## argutite (germanium dioxide)
r2SCAN0 results
theoretical band gap: 5.43 eV
measured: band gap = 4.68 eV (rutile, 10 K, optical absorption)

## barium trititanate in P21/m
derived from the study of a defect (r2SCAN, against HSE06's band edges), and from the study of self-trapping (r2SCAN, with the carrier's self-interaction removed) results
cost of replacing a hole by a proton: -1.62 eV

## (1 0 1) Si3O6S surface in P21
r²SCAN results
remark: may be polar
surface energy: 1.30 J/m²

## Ca2As in I4/mmm, H at an interstitial site (H_i)
r2SCAN+rVV10, against HSE06's band edges results
formation energy of interstitial H⁺ at the valence-band top: -0.59 eV

## PrPtGa2 in Cmcm, (021) surface
r²SCAN results
surface energy: 1.25 J/m²

## MnCo2Ga3 in P-3m1
r²SCAN results
bulk modulus: 154 GPa

## Be4Sb5I in I-4
r2SCAN+rVV10 results
magnetic moment: 0.00 μB per atom

## Ba3La4O9 in R3, Ca incorporated on the La sublattice (CaLa)
the study of a defect (r2SCAN, against HSE06's band edges) results
dopant's formation energy in mid-gap: -0.41 eV

## (0001) Ni2Cu2Zn3Sn surface in P63/mmc
r²SCAN results
remark: on (0001), next to Ni and Zn
energy of H2's fragments side by side in r2SCAN: -0.23 eV

## Mg2Ni2Ir11Cu3Zn2 in Pmm2
r²SCAN results
density: 15.91 g/cm³
cohesive energy: 5.38 eV/atom
states at Fermi level: 0.743 per eV per atom

## Ba3Ca2Si2N6 in C2/c
HSE results
theoretical least direct gap: 2.77 eV

## (1 0 1) ScTaC surface in Imma
r²SCAN results
surface energy: 2.47 J/m²

## ordered Ga0.75Al0.25N in I-42m, Cu incorporated on the Ga sublattice (CuGa)
r2SCAN, against HSE06's band edges results
defect's donor level, below the conduction-band bottom: 2.82 eV
defect's acceptor level, above the valence-band top: 1.59 eV
depth of Cu's deepest level: 1.59 eV

## cuprite (cuprous oxide)
r2SCAN+rVV10 results
volume: 12.6 Å³ per atom
measured: volume = 12.97 Å³/atom (diffraction)

## Sc2HfCo4Ge2Si2 in Immm
r²SCAN results
largest atomic moment: 0.99 μB
magnetisation: 0.00 T
size of the spin polarisation at Fermi level: 0.00 %
lead of parallel spins over the best other order: -16 meV per magnetic atom

## HfZr2S6 in P-31m
DD-r2SCANH with spin-orbit coupling results
theoretical band gap: 1.90 eV